1. calcium metaniobate (CaNb2O6) (No. 60): GGA-PBEsol formation energy -2.94 eV per atom [measured: formation enthalpy = -2664 kJ/mol (powder, 298.15 K)]